Computed values

Calculations on the (001) surface of Sc2GaN3 (I4/mmm) (6.6 Å film) with PBE yield an electron affinity of 2.4 eV. With PBEsol, we obtain for TiTaV2O8 (P2/m) a net magnetic moment of 0.2 μB per atom. With PBE+D3(BJ), we obtain for a Ge_Sb center in Al3As2Sb (Imm2) (1 out of 5) (remark: doubtful: it includes the strain energy of another functional's geometry) a substitution energy of 0.9 eV. With PBE, we obtain for Ti5CN4 (I4/m) a density of states within about 0.4 eV of the Fermi level of 0.384 states/eV per atom. With PBE, we obtain for ZrSnN2Cl2 (C2/m) a hole mass (harmonic mean over directions) of 1.581 m_e. Calculations on a neutral Al interstitial in In2AlPAs2 (Cm) (30-atom cell, from the pure elements) with PBE+D3(BJ) (remark: doubtful: it includes the strain energy of another functional's geometry) yield a formation energy of 2.8 eV. Calculations on hexagonal close-packed Re(11-20) (9.6 Å thick film) with PBE (remark: doubtful: it includes the strain energy of another functional's geometry) yield a surface energy of 3.2 J/m². With PBE, we obtain for ScGaO3 (R3c) a density of 4.902 g/cm³, a mean distance to the nearest neighbour of 1.980 Å, a lattice constant a of 5.229 Å, a lattice constant c of 13.96 Å, a mean distance from Sc to its 6 nearest neighbours of 2.134 Å and a mean distance from Ga to its 6 nearest neighbours of 2.053 Å. With PBE+D3, we obtain for Ag(0001) (R-3m) (14.0 Å thick film) a work function of 4.4 eV. In the lab, Ag (phase not stated) shows a work function of 4.3 eV (in vacuum). Calculations on GeSi5(100) (Imm2) (hydrogen-terminated film, 7.8 Å thick) with SCAN yield an ionization potential of 4.9 eV. With SevenNet-l3i5+D3(BJ) (machine-learned potential), we obtain for Mg2SiGeN4 (Pc) a transverse speed of sound in a polycrystal of 4.886 km/s and an elastic Debye temperature of 723.2 K. Calculations on a neutral V_W center in HfZrW4 (F-43m) (24-atom supercell, referenced to the pure elements) with PBE yield a formation energy of 4.1 eV. Calculations on a Sn_Bi center (site 2 of 2) in Bi2FeAlO6 (R3) (1 out of 8) with r2SCAN (remark: not the ground state) yield a net spin moment of the cell of 19 μB and a largest spin moment on one atom of 4.085 μB. With r2SCAN, we obtain for FeTeSe (Pmn21) a volume of 19 Å³ per atom. With LDA, we obtain for BaPb3(0001) (R-3m) (5.7 Å thick film) a mean distance to the nearest neighbour of 3.268 Å, a distance between the film's outermost nuclei of 3.547 Å and a shortest distance between two atoms of 3.144 Å. Calculations on a neutral V_Sb center in In3AlP3Sb (R3m) (32-atom host supercell) with r2SCAN yield a mean outward shift of the defect site's first shell of neighbours of -0.258 Å and a largest shift of a host atom of 0.524 Å. Calculations on CaBaS2(11-20) (R-3m) (6.3 Å thick film) with WC yield an ionization potential of 3.7 eV. Calculations on a Ga_Si center (site 2 of 2) in GeSi3O8 (P-4) (1 out of 6) with HSE06@PBE yield a calculated widest gap near the Fermi level of 4.476 eV, a calculated gap between filled and empty levels of 1.771 eV, a net spin moment of the cell of 1 μB and a largest spin moment on one atom of 0.262 μB. Calculations on a neutral P_Ta center (site 1 of 3) in TaNbP2 (Cm) (36-atom host supercell) with PBEsol yield a density of states within about 0.4 eV of the Fermi level of 0.332 states/eV per atom. With HSE03, we obtain for SnSi3(11-20) (P3m1) (hydrogen-terminated film, 8.1 Å thick) an ionization potential of 5.1 eV. With PBE+D3(BJ), we obtain for an atomically thin sheet of WMoS2Se2 (Cm) (1 ML) an ionization potential of 5.4 eV. Calculations on a neutral P_i center in Ga4P3As (P-4m2) (32-atom host supercell) with optB88-vdW yield a calculated widest gap near the Fermi level of 0.559 eV and a calculated gap between filled and empty levels of 0.000 eV. Measurements on GaP0.75As0.25 (alloy, F-43m) find a band gap of 2.12 eV (300 K, indirect, single-crystal epitaxial film, optical measurement). Calculations on a neutral V_Sb center (next to 2 Ga and 2 In) in GaIn3Sb4 (Amm2) (32-atom host supercell) with PBEsol yield a mean outward shift of the defect site's first shell of neighbours of -0.104 Å and a largest shift of a host atom of 0.718 Å. Calculations on L10 PdAu (P4/mmm) with PET-MAD-S 1.6 (machine-learned potential) yield a bulk modulus of 141 GPa. With PBEsol, we obtain for BaPd2PSb (P4mm) a lattice constant a of 4.328 Å, a lattice constant c of 6.021 Å, a density of 7.404 g/cm³, a mean distance to the nearest neighbour of 2.678 Å and a mean distance from P to its 5 nearest neighbours of 2.477 Å. Calculations on a Zr_Hf center in β-HfNI (1 out of 8) with r²SCAN+D3(BJ) yield a lattice constant a of 3.685 Å, a lattice constant c of 31.49 Å, a mean distance from the doped site to its 4 nearest neighbours of 2.179 Å and a change in volume per atom of 0.325 %. Calculations on a sheet of SnCrTe3 with HSE06 yield a largest spin moment on one atom of 3.258 μB. With r2SCAN, we obtain for ZnSc2S4 (Fd-3m) a density of 3.254 g/cm³, a mean distance to the nearest neighbour of 2.419 Å, a lattice constant a of 10.50 Å and a mean distance from Zn to its 4 nearest neighbours of 2.354 Å. Measurements on it find a = 10.481 Å (cubic spinel, powder X-ray diffraction). Calculations on an In_Co center in CoCl2 (I-42d) (1 out of 10) with PBE yield a net spin moment of the cell of 2.007 μB and a largest spin moment on one atom of 2.324 μB. Calculations on Na4PdPtAs4(100) (C2/m) (6.8 Å thick film) with PBE yield a work function of 2.3 eV. Calculations on WMoN(100) (I-4m2) (6.3 Å thick film) with MACE-MPA-0 (machine-learned potential) yield a surface energy of 2.0 J/m². Calculations on a film, in (0001) orientation, of Zn (about 7 Å thick, with mercury in place of the outermost zinc) with PBE yield a work function of 3.8 eV.